DFT results

In4Ga2NSb5 (P3m1) was studied in DFT-r2SCAN, where its volume per atom equals 29.7 Å^3/atom. Within RPBE, Hg2STe (R3m, no. 160) is found to have a volume per atom of 32.9 Å^3/atom. GeO4Ti (P-4m2, no. 115) was studied in DFT-PBE, where its volume per atom equals 10.2 Å^3/atom. Within DFT-PBE, InGaAlSb3 (P3m1) is found to have a volume per atom of 32.2 Å^3/atom. Within DFT (LDA), WC-type NbN (P-6m2) (+1.5% biaxial strain in the (0001) plane) is found to have a volume per atom of 10.8 Å^3/atom. Measurements on unstrained NbN (P-6m2) find a volume of 10.44 Å³/atom (diffraction). Within DFT-PBE, WN (P63mc) (-2.4% biaxial strain in the (0001) plane) is found to have a volume per atom of 11.5 Å^3/atom. Measurements on unstrained WN (P-6m2) find a volume of 10.23 Å³/atom (diffraction). CaCu2PbSe4 (P4/mmm, no. 123) was studied in MACE-MPA-0 (machine-learned potential), where its volume per atom equals 24.0 Å^3/atom. hafnium titanate (P-4m2, no. 115) (at 3 GPa) was studied in PET-MAD-S 1.6 (machine-learned potential), where its volume per atom equals 10.4 Å^3/atom. Within PBE+U, CoF6LiPt (Cc, no. 9) is found to have a volume per atom of 11.9 Å^3/atom. LiPdGa2 (Fm-3m) was studied in DFT (LDA), where its volume per atom equals 13.6 Å^3/atom. When it is measured, the volume is 13.87 Å³/atom (diffraction). Within SevenNet-0 (machine-learned potential), rutile vanadium dioxide (P42/mnm, no. 136) (+0.8% biaxial strain in the (100) plane) is found to have a volume per atom of 10.3 Å^3/atom. Experimentally, unstrained VO2 (P42/mnm) has a volume of 9.77 Å³/atom (diffraction). Ge3Ni3PtSi (Pm, no. 6) (-0.8% biaxial strain in the (001) plane) was studied in PET-OMat-S (machine-learned potential), where its volume per atom equals 14.0 Å^3/atom. C2NbSi (P3m1, no. 156) was studied in LAK, where its volume per atom equals 12.4 Å^3/atom. Within DFT-r2SCAN, ClF2Na3 (Immm, no. 71) (Immm order) is found to have a volume per atom of 15.6 Å^3/atom. Au3Cu3Sn2 (R-3m, no. 166) was studied in DFT-PBE, where its volume per atom equals 17.4 Å^3/atom. Within DFT-PBEsol, Al8LuMn4 (I4/mmm, no. 139) is found to have a volume per atom of 14.1 Å^3/atom. NaCl-type tin(II) selenide was studied in SevenNet-l3i5 (machine-learned potential), where its volume per atom equals 27.8 Å^3/atom. In experiments on it, the volume is 27.27 Å³/atom (diffraction). Within PET-MAD-S 1.6 (machine-learned potential), Li3NbS4 (P-43m, no. 215) is found to have a volume per atom of 28.0 Å^3/atom. BGa4N6Sc (P3m1, no. 156) was studied in MACE-MPA-0 (machine-learned potential), where its volume per atom equals 11.2 Å^3/atom. Within DFT-PBEsol, Bi2O6PbTi (R3, no. 146) (+1% biaxial strain in the (0001) plane) is found to have a volume per atom of 14.9 Å^3/atom. Within PET-MAD-S 1.6 (machine-learned potential), delta-NbNi3 is found to have a volume per atom of 12.1 Å^3/atom. In experiments on it, the volume is 12.32 Å³/atom (diffraction). Within GFN1-xTB (tight binding), W2S3Se (Imm2) (remark: doubtful: it relaxed to a cell whose proportions differ from the given one's by over 8%) is found to have a volume per atom of 17.5 Å^3/atom. Within PET-MAD-S 1.6 (machine-learned potential), As3In4P (Pmm2, no. 25) is found to have a volume per atom of 27.7 Å^3/atom. Within DFT (LDA), C3Ta2V (Immm, no. 71) (+0.75% biaxial strain in the (100) plane) is found to have a volume per atom of 10.2 Å^3/atom. natrite (soda ash) (+2.4% biaxial strain in the (001) plane) was studied in DFT (LDA), where its volume per atom equals 10.9 Å^3/atom. Measurements on unstrained Na2CO3 (C2/m) find a volume of 11.39 Å³/atom (110 K, diffraction). Within DFT-PBEsol, CuAu-type BiNa is found to have a volume per atom of 27.7 Å^3/atom. AlB3N4 (P-43m) (+1.5% uniaxial strain along [111]) was studied in GFN1-xTB (tight binding), where its volume per atom equals 7.3 Å^3/atom. Within PET-OMat-S (machine-learned potential), Ag7Cu3Pd2Sn4 (Pm, no. 6) (-2.4% uniaxial strain along [001]) is found to have a volume per atom of 17.6 Å^3/atom. Within DFT-PBE, niobium phosphide (I41md, no. 109) is found to have a volume per atom of 16.0 Å^3/atom. Ge2O6Ti (C222, no. 21) was studied in DFT-PBEsol, where its volume per atom equals 17.7 Å^3/atom. rubidium graphite (Fddd, no. 70) (+2.4% uniaxial strain along [010]) was studied in DFT-r2SCAN, where its volume per atom equals 13.6 Å^3/atom. AlSb2Ti (P-4m2, no. 115) was studied in WC, where its volume per atom equals 29.8 Å^3/atom.